Calculated properties

Zn3Hg5Se4Te4 [P3m1] (Cm order with 50% unlike pairs) was studied in PBEsol, where its volume equals 29.2 Å³ per atom.

Within PBEsol, Sc8AlInBi2N4 [Imm2] (+1% biaxial strain in the (001) plane) is found to have a volume of 17.0 Å³ per atom.

Within PBEsol, ordered PbSnS1.5Te0.5 [Cm] is found to have a volume of 26.4 Å³ per atom.

CeMgPO [R-3m] was studied in MACE-MPA-0 (machine-learned potential), where its volume equals 19.0 Å³ per atom.

Zr4Cu3 [I4/mmm] was studied in EAM (force field), where its volume equals 17.3 Å³ per atom.

Ge3SeTe2 [I4/mmm] was studied in r2SCAN, where its volume equals 25.2 Å³ per atom.

Within PET-OMat-S (machine-learned potential), Ti4CoAl3 [Cm] is found to have a volume of 15.6 Å³ per atom.

Within PET-OMat-S (machine-learned potential), U2RhIn8 [P4/mmm] (remark: not the ground state) is found to have a volume of 24.1 Å³ per atom.

Within rVV10, C5H10N2S2 [C2/c] is found to have a volume of 8.9 Å³ per atom. In the lab, it shows a volume of 9.10 Å³/atom (120 K, diffraction).

Within HSE06+D3, ordered Mg0.5Cd0.5PbO2 [Pmm2] (remark: doubtful: it relaxed to a cell whose proportions differ from the given one's by over 8%) is found to have a volume of 18.9 Å³ per atom.

Within r2SCAN, Co3Pt2Ni3 [R3m] is found to have a volume of 12.1 Å³ per atom.

Within PBEsol, KClF6 [R-3m] is found to have a volume of 15.3 Å³ per atom.

Within PBEsol, chalcopyrite lithium indium diselenide [I-42d] is found to have a volume of 25.8 Å³ per atom.

V2MoTe6 [P-6m2] was studied in r2SCAN+rVV10, where its volume equals 26.9 Å³ per atom.

Within PET-OMat-S (machine-learned potential), FeCoPtAu5 [Pmm2] is found to have a volume of 16.2 Å³ per atom.

AlW5 [C2/m] was studied in PBEsol, where its volume equals 15.5 Å³ per atom.

Within PBEsol, Ag2NiGeSe4 [Pmn21] is found to have a volume of 22.9 Å³ per atom.

W2Mo3Ni [Pmmm] was studied in HSE06, where its volume equals 15.0 Å³ per atom.

Within r2SCAN+D3(BJ)-ATM, C8H8N4O2 [P21/c] (at 0.5 GPa) is found to have a volume of 8.5 Å³ per atom. Experimentally, C8H8N4O2 (P21/c) at ambient pressure has a volume of 8.95 Å³/atom (100 K, diffraction).

SnGe4C [P3m1] was studied in r2SCAN, where its volume equals 21.1 Å³ per atom.

ordered ZnPbAs1.5P0.5 [C2] was studied in vdW-DF-cx, where its volume equals 26.7 Å³ per atom.

Within r2SCAN, Au3Ag2Zn [Cmmm] (-1% uniaxial strain along [100]) is found to have a volume of 16.9 Å³ per atom.

Within HSE06, WMn4Al [F-43m] (remark: doubtful) is found to have a volume of 16.1 Å³ per atom.

Within r2SCAN, MgTl2Se4 [P-42m] is found to have a volume of 29.7 Å³ per atom.